Calculated properties

PBE+D3(BJ) gives NbWS3Te in #156 ((0001)-plane biaxial strain: +1.6%) a mean atomic volume of 20 Å^3/atom.

SevenNet-l3i5 (machine-learned potential) gives WGeSi in #107 a mean atomic volume of 14 Å^3/atom.

PET-OMAD-S (machine-learned potential) gives Mo4TaCN4 in #187 a mean atomic volume of 10 Å^3/atom.

MACE-MPA-0+D3(BJ) (machine-learned potential) gives Mo3WS8 in #25 a mean atomic volume of 18 Å^3/atom.

Tersoff (force field) gives alpha-BeO ((0001)-plane biaxial strain: -1%) a mean atomic volume of 7 Å^3/atom. As measured, unstrained BeO (P63mc) has a volume of 6.90 Å³/atom (diffraction).

MACE-MPA-0 (machine-learned potential) gives TiOSe in F-43m a mean atomic volume of 16 Å^3/atom.

DFT (PBEsol) predicts that NbLaBa2O6 in #12 has a mean atomic volume of 16 Å^3/atom. When NbLaBa2O6 (C2/m) is measured, the volume is 15.61 Å³/atom (300 K, diffraction).

DFT (r2SCAN) predicts that Cs2Zn3ZrF12 in R-3m (+2.4% biaxial strain in the (0001) plane) has a mean atomic volume of 17 Å^3/atom.